{"formula": "Nb8Ni3Pt", "sg": "C2/m", "xc": "PBEsol", "volume [Å³/atom]": 15.5}
{"formula": "Pt-Cu-Al compound Pt2CuAl5", "sg": "Cmmm", "xc": "PBEsol", "volume [Å³/atom]": 14.6}
{"formula": "HfSSe", "sg": "C2/c", "xc": "rev-vdW-DF2", "volume [Å³/atom]": 23.5}
{"formula": "Mn-Co compound Mn8Co", "sg": "I4/mmm", "xc": "PET-OMat-S (machine-learned potential)", "remark": "not the ground state", "volume [Å³/atom]": 11.1}
{"formula": "YPd5Al2", "sg": "I4/mmm", "xc": "PBEsol", "volume [Å³/atom]": 15.4}
{"formula": "InAlGa2P3Sb", "sg": "Pm", "xc": "r2SCAN", "volume [Å³/atom]": 23.8}
{"formula": "MgZnO2", "sg": "P-6m2", "xc": "SCAN", "volume [Å³/atom]": 11.1}
{"formula": "Ti2VSn2S10", "sg": "C2/m", "xc": "rVV10", "volume [Å³/atom]": 21.1}
{"formula": "epsilon-In2S3", "measured": "volume 21.83 Å³/atom (diffraction)", "xc": "r2SCAN+D4", "volume [Å³/atom]": 22.1}
{"formula": "Os2SiGe", "sg": "P2_1", "xc": "r2SCAN", "volume [Å³/atom]": 14.2}
{"formula": "Sn3Si3N8", "sg": "Cc", "xc": "MACE-MPA-0 (machine-learned potential)", "volume [Å³/atom]": 13.7}
{"formula": "silver manganese selenide AgMnSe2", "sg": "P-3m1", "xc": "r2SCAN", "volume [Å³/atom]": 20.3}
{"formula": "titanium silicide TiSi", "sg": "Cmcm", "xc": "vdW-DF2", "volume [Å³/atom]": 15.6}
{"formula": "V-Cr compound V3Cr5", "sg": "Im-3m", "xc": "MACE-MPA-0 (machine-learned potential)", "volume [Å³/atom]": 12.3}
{"formula": "zirconium titanium carbide Zr5TiC6", "sg": "C2/m", "xc": "PET-OMAD-S (machine-learned potential)", "volume [Å³/atom]": 12.3}
{"formula": "strontium zinc oxide SrZnO2", "sg": "P3_121", "measured": "SrZnO2 (Pnma): volume 13.90 Å³/atom (diffraction)", "xc": "HSE06", "volume [Å³/atom]": 15.3}
{"formula": "Na2CdSiS4", "sg": "I-42m", "xc": "PET-OMAD-S (machine-learned potential)", "volume [Å³/atom]": 20.2}
{"formula": "InGa5Se2S4", "sg": "Cm", "xc": "HSE06+D3", "volume [Å³/atom]": 23.9}
{"formula": "strontium gadolinium oxide Sr2GdO4", "sg": "Pbam", "xc": "MACE-MPA-0 (machine-learned potential)", "volume [Å³/atom]": 16.6}
{"formula": "dysprosium silver silicide DyAgSi", "sg": "P-62m", "xc": "MACE-MPA-0 (machine-learned potential)", "volume [Å³/atom]": 20.1}
{"formula": "CaLaYAg", "sg": "P4mm", "xc": "PBEsol", "volume [Å³/atom]": 29.4}
{"formula": "ScTiN", "sg": "Pnma", "xc": "PET-OMat-S (machine-learned potential)", "volume [Å³/atom]": 14.3}
{"formula": "WNi2Co", "sg": "Ama2", "xc": "HSE06", "remark": "doubtful: the cells may be in different spin or electronic states, so their differences needn't come from the stated change", "volume [Å³/atom]": 11.3}
{"formula": "Ta-Nb-Pb compound Ta3Nb5Pb", "sg": "Imm2", "xc": "PBEsol", "volume [Å³/atom]": 18.3}